Simulation summary

formula & space group & method & result & experiment \\
\hline
EuCl5 (europium chloride) & Cmmm & r2SCAN+rVV10 & E_f -1.55 eV atom⁻¹ & - \\
W2ReSi2 (tungsten rhenium silicide) & P4/mbm & DFT-r2SCAN & crystal density 14.44 g/cm^3; energy above the convex hull of competing phases 297 meV/atom; E_coh 6.52 eV atom⁻¹; total density of states (TDOS) at E_F 0.53 per eV per atom & - \\
Na2BaCu3P3 & P-6m2 & r2SCAN+rVV10 & photon-energy span of the hyperbolic band 0.35 eV; C* 15; L* value 61; CIE a* 8; b* (yellowness/blueness) 12; lowest plasma energy ħω_p over all polarisations 0.75 eV & - \\
Sr5Ag6Te2 (strontium silver telluride) & P-3m1 & r2SCAN+rVV10 & computed E_gap 0.00 eV & - \\
AlPSe4 & I222 & r2SCAN+rVV10 & crystal density 3.70 g/cm^3; energy above the convex hull of competing phases 18 meV/atom; E_coh 3.47 eV atom⁻¹ & - \\
Li2Mg2In intermetallic & R3m & DFT-r2SCAN & photon-energy span of the hyperbolic band 0.00 eV; C* 9; L* value 85; CIE a* 5; b* (yellowness/blueness) -7; lowest plasma energy ħω_p over all polarisations 5.40 eV & - \\
ThSbTe & P4/nmm & DFT-r2SCAN & electrical resistivity of a square nanowire 8 nm wide at 300 K (r2SCAN) 41.4 μΩ-cm & - \\
CaMg2Sb2 (calcium magnesium antimonide) & P-3m1 & DFT-r2SCAN & crystal density 3.87 g/cm^3; energy above the convex hull of competing phases -98 meV/atom; E_coh 3.01 eV atom⁻¹ & density 3.95 g/cm³ (Al2CaSi2 type, direct density measurement) \\
BAsO3 & Cc & DFT-HSE06 & computed E_g (direct) 6.12 eV & - \\
LiCu2P2 (lithium copper phosphide) & I4/mmm & DFT-PBEsol & electron-phonon resistivity at 300 K along the direction of highest conductivity 8.35 μΩ-cm; ρ_max/ρ_min over crystal directions 1.30; phonon-limited electrical resistivity at 77 K from the Ziman formula 1.37 μΩ-cm; relative temperature coefficient of the electron-phonon resistivity, d(ln ρ)/dT, at 300 K 0.38 % per K; Drude transport lifetime τ_tr at T = 300 K 20.9 fs; ħω_p (PBEsol) 4.87 eV & - \\
YCuSi & P63/mmc & r2SCAN+rVV10 & average volume per atom 18.4 Å^3/atom & volume 18.49 Å³/atom (diffraction) \\
Sr2SnCl6 (strontium tin chloride) & P-62m & r2SCAN+rVV10 & average volume per atom 24.6 Å^3/atom & - \\